First-principles data

compound  symmetry  case  method  remark  result  measured
trigonal copper indium telluride (CuInTe2)  P3m1  (11-20) surface plane, thickness t = 6.6 Å  GGA-PBE  -  mean distance to the nearest neighbour 2.616 Å; distance between the film's outermost nuclei 4.767 Å; shortest distance between two atoms 2.536 Å  -
trigonal ordered Hf0.5Zr0.5N  P-3m1  Ti_{Hf} center, 1 in every 8 substituted  GGA-PBEsol  -  lattice constant a 3.130 Å; lattice constant c 10.80 Å; mean distance from the doped site to its 6 nearest neighbours 2.222 Å; change in volume per atom -0.950 %  -
monoclinic magnesium metagermanate (MgGeO3)  Cm  Ga_{Ge} center (6-fold site), doped with 25% gallium  PBE+D3(BJ)  -  calculated gap between filled and empty levels 0.000 eV  -
monoclinic LuYO3  C2/m  -  MACE-MPA-0 (machine-learned potential)  -  shear modulus (Hill average) 50.66 GPa; Young's modulus (Hill average) 136.9 GPa; highest zone-centre vibration of the computed cell 579.7 cm⁻¹; energy of mixing from Y2O3 and Lu2O3 in the P-3m1 structure 6.289 meV/atom; Poisson's ratio (Hill average) 0.351; longitudinal speed of sound in a polycrystal 5.323 km/s  -
ZrSnTe4  -  sheet  GGA-PBEsol  -  density of states within about 0.4 eV of the Fermi level 0.449 states/eV per atom  -
HfZrCO  R3m  (11-20) surface, 8.1 Å film  r²SCAN  -  density of states within about 0.2 eV of the Fermi level 0.484 states/eV per atom  -
monoclinic MoW2Ta2 (010)  Cm  thickness t = 9.0 Å  r²SCAN  -  surface energy 3.08 J/m2  -
tetragonal CoIrRu2 (100)  I4/mmm  thickness t = 7.4 Å  GGA-PBEsol  -  density of states within about 0.2 eV of the Fermi level 1.545 states/eV per atom  -
C40 NbSi2  P6422  (0001) surface, 11.0 Å film  r²SCAN  -  work function 4.05 eV  NbSi2 (P6222): work function 4.18 eV (298 K)
monoclinic ordered Bi2S1.5Te1.5 (010)  Cm  thickness t = 4.2 Å  r²SCAN  -  electron affinity 3.36 eV  -
monoclinic W4VGe3Si7  Cm  v_{W}^0 center (site 3 of 4), 30-atom supercell, referenced to the pure elements  MS2  doubtful: it includes the strain energy of another functional's geometry  formation energy 3.30 eV  -
LaLuO3  P3m1  (11-20) surface, 7.5 Å film  GGA-PBE  -  ionization potential 4.17 eV  -
rhombohedral PtTiGe  R3m  V_{Ti}^0 center, -0.5% biaxial (111) strain, 24-atom supercell, elemental reference states  SevenNet-0 (machine-learned potential)  -  formation energy 2.06 eV  -
tetragonal Pt3W (100)  I4/mmm  thickness t = 9.8 Å  GGA-PBE  -  mean distance to the nearest neighbour 2.693 Å; distance between the film's outermost nuclei 7.844 Å; shortest distance between two atoms 2.609 Å  -
trigonal SnPbSSe  P3m1  Cl_{Se} center, 1 in every 9 substituted  LDA  doubtful  density of states within about 0.4 eV of the Fermi level 0.135 states/eV per atom  -
GaBSb2  R3m  (11-20) surface, 6.0 Å film  GGA-PBEsol  -  work function 4.07 eV  -
cadmium selenide (CdSe)  -  slab model of the (10-10) surface, ca. 8 Å thick, outermost selenium exchanged for sulfur  HSE06  -  ionization potential 6.55 eV  -
GeCrTe3  -  two-dimensional structure  LDA  -  magnetic moment 0.60 μB/atom  -
monoclinic AlGa3N2P2 (010)  Cm  thickness t = 5.3 Å  LDA  -  ionization potential 5.55 eV  -
monoclinic AuPt3 (001)  C2/c  thickness t = 4.6 Å  PW91  -  density of states within about 0.2 eV of the Fermi level 1.421 states/eV per atom  -
Sn3GeS5Se3  -  two-dimensional structure  rSCAN  doubtful  ionization potential 6.34 eV  -
rhombohedral chromium silicon telluride (CrSiTe3)  R-3  -  HSEsol  -  magnetic moment 0.60 μB/atom  saturation moment per atom 0.56 μB (single crystal, 2 K, vibrating sample magnetometry)
metacinnabar (mercury sulfide)  -  -  HSE06  -  calculated band gap 0.39 eV  HgS (F-43m): optical gap 0.54 eV (film, absorption edge from transmission and reflection)
monoclinic tungsten(VI) oxide  P2_1/c  V_{O}^0 center (site 1 of 6), 32 atoms/cell  r²SCAN  doubtful: the moment doesn't fit the electron count, so bands are partly filled on this k-mesh  net spin moment of the cell 0.666 μB; largest spin moment on one atom 0.197 μB  -
trigonal Ti2Si3C5  P3m1  Zr_{Ti} center (site 2 of 2), 1 in every 6 substituted  GGA-PBE  -  lattice constant a 3.201 Å; lattice constant c 13.29 Å; mean distance from the doped site to its 4 nearest neighbours 2.133 Å; change in volume per atom 1.712 %  -
stishovite (silica)  P4_2/mnm  (100) surface plane, thickness t = 18.9 Å  revPBE  -  electron affinity 3.51 eV  SiO2 (amorphous): electron affinity 0.9 eV (298 K)
Hf2ZrS5Se  Cm  sheet, 2 layers  GGA-PBE  doubtful  electron affinity 5.37 eV  -
tetragonal ordered Pb2Si0.5Ge0.5 (101)  P4/mmm  thickness t = 12.4 Å  GGA-PBE  -  work function 3.68 eV  -
rhombohedral Al2GaInO6  R3  -  GGA-PBE  -  lattice constant a 5.075 Å; lattice constant c 13.55 Å  -
Ag3In  C2/m  (100) surface, 15.1 Å film  optB88-vdW  -  density of states within about 0.2 eV of the Fermi level 0.298 states/eV per atom  -
tetragonal zirconium dioxide (100)  -  thickness t = 7.2 Å  vdW-DF-cx  -  calculated band gap 3.54 eV  bulk ZrO2 (tetragonal, P42/nmc): band gap 5.8 eV
orthorhombic In2Al2CdMgS8  Imm2  -  r²SCAN  -  formation energy -1.08 eV/atom  -